Simulation summary

ordered AlSb0.25P0.75 (P-43m) (+2% uniaxial strain along [001]) was studied in AM05, where its min. optical phonon freq. at Γ (imag. as negative) equals 98.43 cm⁻¹. ordered Sc0.8In0.2N (I4/m) (-1.6% biaxial strain in the (100) plane) was studied in PBE, where its mean in-plane stress σ∥ (positive = tensile) equals -6.761 GPa. In experiments on Co (P63/mmc), the saturation moment per atom is 1.7 μB (0 K). Within PBE, hcp Co (P63/mmc) is found to have a net magnetization of 1.56 μB/atom. Hf4ZnPbC2 (P-6m2) was studied in revPBE, where its average DOS within approximately ±0.2 eV of the Fermi level equals 0.388 states/eV per atom. Hf2TiTaSi4 (Pmmm) (at 12 GPa) was studied in PBE, where its atomic volume equals 15.2 Å³/atom. WAlN2 (P3m1) was studied in AM05, where its atomic volume equals 11.0 Å³/atom. rocksalt InN (Fm-3m) (on the lattice of HfN) was studied in WC, where its G_VRH equals 146.8 GPa, its polycrystalline Young's modulus (Hill) equals 374.8 GPa, its elastic stiffness c11 equals 486.8 GPa, its elastic stiffness c12 equals 175.5 GPa and its elastic stiffness c44 equals 141.2 GPa. Within r2SCAN, ordered AlAs0.5Sb0.5 (R3m) (+1% uniaxial strain along [11-20]) is found to have an a-axis length of 4.193 Å, a c-axis lattice parameter of 20.56 Å, a density ρ of 3.963 g/cm3, an average nearest-neighbor distance of 2.519 Å, a d_min(Al–first shell) of 2.465 Å and a longest Al–neighbour distance in the first coordination sphere of 2.668 Å. Na6CTe (P-6m2) was studied in PBEsol, where its density ρ equals 2.312 g/cm3, its average nearest-neighbor distance equals 2.690 Å, its a-axis length equals 5.033 Å, its c-axis lattice parameter equals 9.090 Å and its mean Te-site bond distance (CN = 11) equals 3.318 Å. LaYRh6Ga4 (P6/mmm) was studied in PET-OMat-S (machine-learned potential) (remark: without LO-TO splitting), where its maximum zone-center phonon frequency (no LO-TO splitting) equals 313 cm⁻¹. Within PBEsol, HfZrSi2O8 (I-4m2) (-4.5% biaxial strain in the (110) plane, other dimensions held) is found to have a conduction-band effective mass of 1.48 m_0. Within WC, Ir2Pd2GeSi (P3m1) is found to have an average DOS within approximately ±0.2 eV of the Fermi level of 0.538 states/eV per atom. Within SCAN, ZrGeSiO6 (P2) is found to have an E_f of -2.74 eV/atom. AgAl (P-6m2) (+1.6% biaxial strain in the (0001) plane) was studied in EAM (force field) (remark: doubtful: it relaxed to a cell whose proportions differ from the given one's by over 8%; without LO-TO splitting), where its maximum zone-center phonon frequency (no LO-TO splitting) equals 243 cm⁻¹. Within GFN1-xTB (tight binding), GaB5N3P3 (P-6m2) (at 2 GPa) (remark: doubtful: it relaxed to a cell whose proportions differ from the given one's by over 8%) is found to have an atomic volume of 11.9 Å³/atom. GeSb2Se4 (I-4m2) was studied in PBE, where its min. optical phonon freq. at Γ (imag. as negative) equals -133.1 cm⁻¹. Within PBE, AuPdZn2 (Fm-3m) is found to have a bulk elastic modulus of 130 GPa. Ta3Si4C5Ge2 (Cm) was studied in PBE, where its average DOS within approximately ±0.4 eV of the Fermi level equals 0.257 states/eV per atom. Within PBEsol, IrZn (P63/mmc) is found to have an atomic volume of 16.8 Å³/atom. VCuO4 (Imma) (+1% uniaxial strain along [001]) was studied in r2SCAN, where its longest V–neighbour distance in the first coordination sphere equals 1.673 Å and its average strain perpendicular to the loading direction equals -0.044 %. PtCdPb (Imma) was studied in PET-OMat-S (machine-learned potential) (remark: without LO-TO splitting), where its maximum zone-center phonon frequency (no LO-TO splitting) equals 182 cm⁻¹. Within PET-OMAD-S (machine-learned potential), Si3CGe2 (P3m1) (-0.5% biaxial strain in the (10-10) plane) is found to have a strain energy Es of 0.636 meV per atom and a mean in-plane stress σ∥ (positive = tensile) of -1.116 GPa. Within PBEsol, Pd2Au3Cu2Si3 (P2/m) is found to have a d_min(Cu–first shell) of 2.369 Å and a longest Cu–neighbour distance in the first coordination sphere of 2.836 Å. Within PBEsol, Na4RuIrO6 (C2) is found to have a d_min(Ir–first shell) of 2.042 Å and a longest Ir–neighbour distance in the first coordination sphere of 2.052 Å. Within GLLB-SC, In2Ga6Se5S3 (P3m1) (-2.25% biaxial strain in the (0001) plane, other dimensions held) is found to have a calculated direct band gap of 1.969 eV. Experimentally, CdTe (F-43m) has a shear modulus of 14.2 GPa, a Young's modulus of 36.52 GPa (cubic), a C11 of 53.5 GPa (300 K), a C12 of 36.5 GPa (zinc blende), a C44 of 20.18 GPa (single crystal, 300 K) and a Poisson's ratio of 0.41 (zincblende). sphalerite-type CdTe was studied in PET-OMat-S (machine-learned potential), where its G_VRH equals 12.67 GPa, its polycrystalline Young's modulus (Hill) equals 33.84 GPa, its elastic stiffness c11 equals 44.07 GPa, its elastic stiffness c12 equals 29.28 GPa, its elastic stiffness c44 equals 18.19 GPa and its ν_VRH equals 0.335. Measurements on unstrained Al2O3 (phase not stated) find a density of 4 g/cm³ (300 K). Within PBE, Al2O3 (R3m) (-1% biaxial strain in the (0001) plane) is found to have an a-axis length of 3.010 Å, a c-axis lattice parameter of 17.61 Å, a density ρ of 3.675 g/cm3, an average nearest-neighbor distance of 1.876 Å, a d_min(O–first shell) of 1.738 Å and a longest O–neighbour distance in the first coordination sphere of 1.998 Å. Measurements on unstrained HfSi (Pnma) find a volume of 16.97 Å³/atom (diffraction). FeB-type HfSi (-2% biaxial strain in the (001) plane) was studied in PBE, where its atomic volume equals 16.6 Å³/atom. In the lab, CoFe (Pm-3m) shows an ordered moment of 3 μB (CuZn type, for Fe, ordered state). B2 CoFe (Pm-3m) was studied in r2SCAN, where its average DOS within approximately ±0.2 eV of the Fermi level equals 0.378 states/eV per atom, its Fermi-surface average of vF equals 6.242 10⁵ m/s, its near-EF spin polarization equals -31.93 % and its highest spin moment of any atom equals 2.981 μB. FePd6Au (P4/mmm) was studied in PBE, where its a-axis length equals 3.950 Å, its c-axis lattice parameter equals 7.842 Å, its density ρ equals 12.10 g/cm3, its average nearest-neighbor distance equals 2.736 Å, its d_min(Pd–first shell) equals 2.717 Å and its longest Pd–neighbour distance in the first coordination sphere equals 2.851 Å. Within HSE06@PBE, GeSi2O6 (C222) (+1.6% uniaxial strain along [001]) is found to have a calculated bandgap energy of 6.30 eV. Within PBEsol+D3, K4CuP2 (R-3m) is found to have an average DOS within approximately ±0.2 eV of the Fermi level of 0.554 states/eV per atom, a near-EF spin polarization of -46.96 % and a highest spin moment of any atom of 0.155 μB.